First-principles data

[PBEsol] RuFeP2 (space group P2_1/m): average volume per atom = 12.1 A^3/atom
[PET-OMAD-S+D3(BJ) (machine-learned potential)] C4H2N10O7 (space group Pc), at 6 GPa: average volume per atom = 8.8 A^3/atom [expt.: C4H2N10O7 (Pc) at ambient pressure: volume 10.80 Å³/atom (173 K, diffraction)]
[rVV10] C14H14N4O6 (space group P-1), +1.5% uniaxial strain along [100]: elastic strain energy = 0.068 meV atom⁻¹, uniaxial tensile stress (negative in compression) = 0.160 GPa
[SevenNet-l3i5 (machine-learned potential)] Sn4SSeTe2 (space group P4/mmm): B_0 = 43 GPa
[AM05] AgGaSeSO8 (space group C2/m), C2/m order with 100% unlike pairs (remark: doubtful: it includes the strain energy of another functional's geometry): enthalpy of formation = -0.84 eV/atom
[LDA] Zr4MoN4 (space group I4/m), -1.5% biaxial strain in the (001) plane: mean density of states in a window of roughly ±0.2 eV centred on E_F = 0.212 states/eV per atom
[PET-MAD-S 1.6 (machine-learned potential)] IrGa4Al (space group I4/mcm), -3.6% biaxial strain in the (001) plane: average volume per atom = 15.6 A^3/atom
[rev-vdW-DF2] S8O (space group Pca21): average volume per atom = 23.0 A^3/atom [expt.: volume 23.66 Å³/atom (diffraction)]
[HSE06] gamma-titanium monoaluminide (space group P4/mmm), +1.5% shear strain between [110] and [001]: theoretical E_g = 0.00 eV [expt.: unstrained TiAl (phase not stated): band gap 0 eV (metallic, no gap)]
[PBEsol] Hf2WCo3AlGe2 (space group Pm), on the lattice of Ti2WCo3AlGe2: mean density of states in a window of roughly ±0.2 eV centred on E_F = 0.578 states/eV per atom
[rev-vdW-DF2] W3ReS8 (space group P-6m2), +1.5% biaxial strain in the (0001) plane: average volume per atom = 18.3 A^3/atom
[HISS] Hf3VCo4 (space group P4/mmm), +1% biaxial strain in the (001) plane: theoretical E_g = 0.00 eV